Simulation summary

formula	symmetry	case	theory	result	experiment
AgAlS2	R-3m	-3.6% uniaxial strain along [1-100]	HSE06	calculated direct band gap 2.989 eV; strain energy Es 7.912 meV per atom; uniaxial stress (tension positive) -3.300 GPa	unstrained AgAlS2 (chalcopyrite, I-42d): band gap 3.13 eV
Tl4PI	No. 166	at the lattice parameters of Cs4PI	HSE06	calculated direct band gap 0.367 eV	-
InS (indium monosulfide)	No. 166	-	TASK	calculated direct band gap 1.905 eV	InS (β, orthorhombic): smallest direct gap 2.58 eV
CdB2SiO6	No. 148	-	LDA	calculated direct band gap 4.442 eV	-
GaB4P4Sb	No. 82	-	DD-r²SCANH	calculated direct band gap 2.385 eV	-
CoAuS2	No. 194	-	HSE06	calculated direct band gap 2.330 eV; hole effective mass mh* harmonically averaged over directions 0.556 m_0	-
Sn2TeSe6	C2/m	-	OFR2	calculated direct band gap 0.956 eV	-
magnesium metasilicate post-perovskite	No. 63	+2% axial strain in the [010] direction	DD-r²SCANH	calculated direct band gap 8.783 eV	unstrained MgSiO3 (enstatite, Pbca): band gap 8.8 eV (300 K, normal-incidence specular reflectance)
monoclinic hafnia	No. 14	-	HSE06	calculated direct band gap 5.764 eV	smallest direct gap 5.61 eV (monoclinic, powder, 300 K, diffuse reflectance)
Cd3ZnS2Te2	R3m	-	HSE06	calculated direct band gap 0.942 eV	-
MgCu2SiS3Te	No. 8	-	HISS	calculated direct band gap 2.760 eV	-
GaInMgO4	No. 160	-2% biaxial strain parallel to (0001)	HSE06	calculated direct band gap 3.996 eV	-